Calculated properties

Crystal & Symmetry & Case & Theory & Remark & Volume [Å³/atom] & experiment \\
\hline
Fe₃Ni₅ & Pmm2 & +0.5% biaxial strain in the (001) plane & DFT-PBE & - & 11.3 & - \\
AgInV2O6 & P4/mmm & - & DFT-PBEsol & - & 10.7 & - \\
Sm₂VFeO₆ & P2₁/c & - & PBE+U & - & 12.1 & - \\
Fe2Co7Ni & P3m1 & - & DFT-PBE & - & 11.0 & - \\
ordered MgSe₀.₂₅Te₀.₇₅ & P3m1 & - & PET-MAD-S 1.6 (machine-learned potential) & - & 31.8 & - \\
InGa₃PAs₃ & Pmm2 & - & PET-OMAD-S (machine-learned potential) & - & 23.3 & - \\
tin dioxide & C2/c & - & rigid-ion Morse (force field) & - & 15.2 & SnO2 (P42/mnm): volume = 11.92 Å³/atom (diffraction) \\
SnWO₅ & Cm & at 2.5 GPa & DFT-r2SCAN & - & 12.5 & - \\
Sb₂S₂Te & I4₁md & - & DFT-PBE & doubtful: it relaxed to a cell whose proportions differ from the given one's by over 8% & 37.5 & - \\
AlRh & C2/m & - & DFT-PBE & - & 14.0 & - \\
NaLiS2 & P63/mmc & +3% biaxial strain in the (0001) plane & PET-OMAD-S (machine-learned potential) & - & 19.9 & - \\
Li2P3 & C2/m & - & DFT (LDA) & - & 18.1 & - \\